{"compound": "GeBiSbTe4", "space_group": "R3m, No. 160", "system": "2D sheet, 2-layer slab", "method": "rev-vdW-DF2", "remark": "doubtful", "work function [eV]": 4.48}
{"compound": "ordered W0.25Mo0.75N", "space_group": "P-3m1, No. 164", "system": "neutral W vacancy, supercell size: 32 atoms", "method": "r²SCAN", "mean outward shift of the defect site's first shell of neighbours [Å]": -0.002, "largest shift of a host atom [Å]": 0.109}
{"compound": "HfZrCN", "space_group": "P4/mmm, No. 123", "method": "SevenNet-0 (machine-learned potential)", "volume [Å³/atom]": 12.4}
{"compound": "HfTiZr2Si4O16", "space_group": "C2, No. 5", "method": "HSEsol", "calculated band gap [eV]": 3.98}
{"compound": "SnSiGe4N8", "space_group": "C2/m, No. 12", "method": "GGA-PBEsol", "mean electron effective mass [m_e]": 0.22}
{"compound": "tantalum niobium carbide TaNb2C3", "space_group": "P-3m1, No. 164", "system": "(10-10) facet, 8.2 Å slab", "method": "GGA-PBEsol", "density of states within about 0.2 eV of the Fermi level [states/eV per atom]": 0.368}
{"compound": "LiCo2 intermetallic", "space_group": "P63/mmc, No. 194", "method": "MACE-MPA-0 (machine-learned potential)", "shear modulus (Hill average) [GPa]": 46.92, "Young's modulus (Hill average) [GPa]": 121.2, "elastic constant C11 [GPa]": 175.5, "elastic constant C12 [GPa]": 68.32, "elastic constant C13 [GPa]": 59.02, "elastic constant C33 [GPa]": 150.4}
{"compound": "wurtzite SiGe", "space_group": "P63mc", "method": "PET-MAD-S 1.6 (machine-learned potential)", "bulk modulus [GPa]": 80}
{"compound": "niobium antimonide Nb3Sb", "space_group": "Pm-3n, No. 223", "method": "AM05", "calculated band gap [eV]": 0.00, "experimental value": "band gap 0 eV (A15, a metal, no gap)"}
{"compound": "SnGeSi (11-20) surface", "space_group": "P3m1, No. 156", "system": "8.3-Å-thick slab passivated with hydrogen", "method": "optB86b-vdW", "remark": "doubtful: it includes the strain energy of another functional's geometry", "surface energy relative to the bulk and H2 molecules [J/m²]": 0.415}
{"compound": "ScCuS2", "space_group": "P3m1", "system": "(11-20) surface, 9.3 Å film", "method": "HSEsol", "calculated band gap [eV]": 2.05, "experimental value": "bulk ScCuS2 (P3m1): band gap 2.05 eV (powder, diffuse reflection spectroscopy)"}
{"compound": "potassium oxide K2O", "space_group": "P-3, No. 147", "system": "(0001) facet, 18.1 Å slab", "method": "PBE+D3(BJ)", "electron affinity [eV]": 1.06}
{"compound": "NiS", "space_group": "P-3m1", "system": "neutral S-on-Ni antisite, 36-atom cell", "method": "GGA-PBE", "density of states within about 0.4 eV of the Fermi level [states/eV per atom]": 0.743}
{"compound": "ε-Ti2N", "space_group": "P42/mnm", "system": "(100) surface, 7.4 Å film", "method": "GGA-PBE", "work function [eV]": 3.28}
{"compound": "ordered Ga0.6Al0.4As", "space_group": "R3m, No. 160", "system": "neutral Ga-on-As antisite defect (site 1 of 5), supercell size: 40 atoms", "method": "r²SCAN", "remark": "doubtful", "net spin moment of the cell [μB]": 0.148, "largest spin moment on one atom [μB]": 0.014}
{"compound": "ordered W0.5Mo0.5", "system": "slab cut parallel to the (001) plane, approximately 13 Å thick, {110} in cubic notation, with rhenium replacing the outermost molybdenum", "method": "PBEsol+SOC", "work function [eV]": 4.96}
{"compound": "indium gallium aluminum arsenide InGaAlAs3", "space_group": "P3m1, No. 156", "system": "neutral As vacancy (next to 3 Al and 1 In), supercell size: 24 atoms", "method": "RPBE+D3", "remark": "doubtful: the moment doesn't fit the electron count, so bands are partly filled on this k-mesh", "calculated gap between filled and empty levels [eV]": 0.000}
{"compound": "Ga5PAs4", "space_group": "R3m", "system": "(11-20) surface, 6.0 Å film", "method": "GGA-PBEsol", "calculated smallest direct gap [eV]": 0.482, "experimental value": "GaP0.2As0.8 (alloy, F-43m): band gap 1.67 eV (polycrystal, 1e+17 carriers per cm³, 300 K, direct, electroreflectance)"}
{"compound": "TiCoSi", "space_group": "P31m", "method": "LDA", "density of states within about 0.4 eV of the Fermi level [states/eV per atom]": 0.749}
{"compound": "scheelite LaNbO4 (001) surface", "system": "8.8 Å slab", "method": "GGA-PBE", "ionization energy [eV]": 6.91}
{"compound": "Pb3C2Ge (11-20) surface", "space_group": "P3m1, No. 156", "system": "4.0 Å slab", "method": "GGA-PBE", "ionization energy [eV]": 4.64}
{"compound": "SnSi2O6", "space_group": "C2/c, No. 15", "system": "neutral Sn vacancy, supercell size: 36 atoms", "method": "PBEsol+D3", "net spin moment of the cell [μB]": 4, "largest spin moment on one atom [μB]": 0.977}
{"compound": "cubic KBH4 (110) surface", "space_group": "F-43m, No. 216", "system": "4.7 Å slab", "method": "HSE06+D3(BJ)", "electron affinity [eV]": 1.09}
{"compound": "2H-SnS2", "space_group": "P-3m1", "system": "sheet, 2 layers", "method": "PET-OMat-S+D3(BJ) (machine-learned potential)", "cleavage energy [J/m2]": 0.32}